monoclinic Mg5NiO6 in C2/m, no. 12, neutral O vacancy (V_O) (site 1 of 2), 36-atom cell; HSE (remark: doubtful); calculated largest spacing between adjacent energy levels near the Fermi level 2.110 eV
LaHCl2 in P63/mmc, neutral La vacancy, 32-atom cell; r2SCAN+D3(BJ)-ATM; calculated largest spacing between adjacent energy levels near the Fermi level 1.955 eV; calculated ε(lowest unoccupied) − ε(highest occupied) 1.955 eV
β-SrGeP2O8; GGA-PBEsol; calculated largest spacing between adjacent energy levels near the Fermi level 4.329 eV; calculated ε(lowest unoccupied) − ε(highest occupied) 4.329 eV
Li2TlSbBr6 in R-3, Te substituting for Br, 1 in 18; DD-PBE0; calculated largest spacing between adjacent energy levels near the Fermi level 1.893 eV; calculated ε(lowest unoccupied) − ε(highest occupied) 1.623 eV; net spin magnetisation per cell 1 μ_B; largest on-site spin moment 0.541 μ_B
stannite Cu2ZnGeS4 in I-42m, no. 121, Pt substituting for Zn (Pt_Zn), 1 in 4; HSE; calculated largest spacing between adjacent energy levels near the Fermi level 0.943 eV; calculated ε(lowest unoccupied) − ε(highest occupied) 0.000 eV [lab value: undoped Cu2ZnGeS4 (stannite, I-42m): band gap = 2.25 eV (300 K, direct)]
monoclinic Ta2GeO6 in Cc, no. 9, In substituting for Ge (In_Ge), 1 in 4; DD-r2SCANH; calculated largest spacing between adjacent energy levels near the Fermi level 2.142 eV; calculated ε(lowest unoccupied) − ε(highest occupied) 2.142 eV; net spin magnetisation per cell 1 μ_B; largest on-site spin moment 0.236 μ_B
tetragonal Ba2CuWO6 in I4/mmm, no. 139, Cl substituting for O (Cl_O) (5-fold site), 1 in 24; PBE0 (remark: doubtful); calculated largest spacing between adjacent energy levels near the Fermi level 1.711 eV
3R-LaCuO2, Cd substituting for Cu (Cd_Cu), 25% Cd; HSE12 (remark: doubtful: the cell may not be fully relaxed); calculated largest spacing between adjacent energy levels near the Fermi level 2.062 eV; calculated ε(lowest unoccupied) − ε(highest occupied) 0.534 eV
InSbS in C2/m; B1WC; calculated largest spacing between adjacent energy levels near the Fermi level 1.679 eV; calculated ε(lowest unoccupied) − ε(highest occupied) 1.679 eV
tetragonal ordered Mg0.25Cd0.5Hg0.25S in I-42m, no. 121, As substituting for S (As_S), 1 in 16; PBEsol0 (remark: doubtful: the run may have ended in a false, metastable or unconverged electronic or spin state); calculated largest spacing between adjacent energy levels near the Fermi level 1.018 eV; calculated ε(lowest unoccupied) − ε(highest occupied) 0.000 eV
ZnCN2 in C2, Ge substituting for C, 1 in 8; HSE; calculated largest spacing between adjacent energy levels near the Fermi level 3.778 eV; calculated ε(lowest unoccupied) − ε(highest occupied) 3.778 eV [lab value: undoped ZnCN2 (I-42d): band gap = 4.32 eV (indirect gap)]
monoclinic ordered Ga0.25Al0.75P0.5Sb0.5 in Cm, no. 8; HSE; calculated largest spacing between adjacent energy levels near the Fermi level 1.235 eV; calculated ε(lowest unoccupied) − ε(highest occupied) 1.235 eV
ScAlO3 perovskite; MN12-SX; calculated largest spacing between adjacent energy levels near the Fermi level 6.972 eV; calculated ε(lowest unoccupied) − ε(highest occupied) 6.972 eV
coesite (SiO2), Re substituting for Si (Re_Si) (site 2 of 2), 1 in 8; M08-HX (remark: doubtful); calculated largest spacing between adjacent energy levels near the Fermi level 5.704 eV [lab value: undoped SiO2 (quartz, P3121): band gap = 9.0 eV (approximate)]
monoclinic Mo3S3SeTe2 in Cm, no. 8, neutral Te-on-S antisite defect (Te_S) (site 2 of 2), 36-atom cell; rVV10; calculated largest spacing between adjacent energy levels near the Fermi level 0.625 eV; calculated ε(lowest unoccupied) − ε(highest occupied) 0.625 eV
tetragonal Sr2Mn2OSe2F2 in I4/mmm, no. 139, As substituting for Se (As_Se), 1 in 8; B1WC; calculated largest spacing between adjacent energy levels near the Fermi level 1.753 eV; calculated ε(lowest unoccupied) − ε(highest occupied) 0.000 eV
MgZrTiO5 in Cmc21, N substituting for O (site 5 of 5), 10% N; GW (G0W0 from r2SCAN); calculated largest spacing between adjacent energy levels near the Fermi level 2.309 eV; calculated ε(lowest unoccupied) − ε(highest occupied) 2.309 eV
X1-Gd2SiO5, N substituting for O (N_O) (site 2 of 5), 1 in 20; B1WC (remark: doubtful); calculated largest spacing between adjacent energy levels near the Fermi level 3.191 eV; calculated ε(lowest unoccupied) − ε(highest occupied) 1.997 eV; net spin magnetisation per cell 55 μ_B; largest on-site spin moment 6.838 μ_B [lab value: undoped Gd2SiO5 (P21/c): band gap = 5.95 eV]
beta-NaFeO2-type MgSiN2, Mn substituting for Si (Mn_Si), 1 in 8; DSH; calculated largest spacing between adjacent energy levels near the Fermi level 3.267 eV; calculated ε(lowest unoccupied) − ε(highest occupied) 3.267 eV; net spin magnetisation per cell 3 μ_B; largest on-site spin moment 3.086 μ_B [lab value: undoped MgSiN2 (Pna21): band gap = 5.6 eV (X-ray emission and absorption)]
In3GaP3As in P3m1; mBJ; calculated largest spacing between adjacent energy levels near the Fermi level 0.961 eV; calculated ε(lowest unoccupied) − ε(highest occupied) 0.961 eV
GaAl4BP6 in P1; HSE; calculated largest spacing between adjacent energy levels near the Fermi level 1.823 eV; calculated ε(lowest unoccupied) − ε(highest occupied) 1.823 eV
trigonal BiB2O4F in P3_2, no. 145, In substituting for B (In_B) (next to 1 F and 3 O), 1 in 6; HSE; calculated largest spacing between adjacent energy levels near the Fermi level 4.626 eV; calculated ε(lowest unoccupied) − ε(highest occupied) 4.626 eV [lab value: undoped BiB2O4F (P32): band gap = 4.43 eV (powder, 295 K, UV-Vis diffuse reflectance)]
trigonal ZnTiF6 in P-31c, no. 163, Hf substituting for Ti (Hf_Ti), 1 in 6; HSE; calculated largest spacing between adjacent energy levels near the Fermi level 6.766 eV; calculated ε(lowest unoccupied) − ε(highest occupied) 6.766 eV
monoclinic LiSb3O8 in P2_1/c, no. 14, Cl substituting for O (Cl_O) (site 3 of 4), 6.25% Cl; PBEsol+D3; calculated largest spacing between adjacent energy levels near the Fermi level 0.555 eV; calculated ε(lowest unoccupied) − ε(highest occupied) 0.000 eV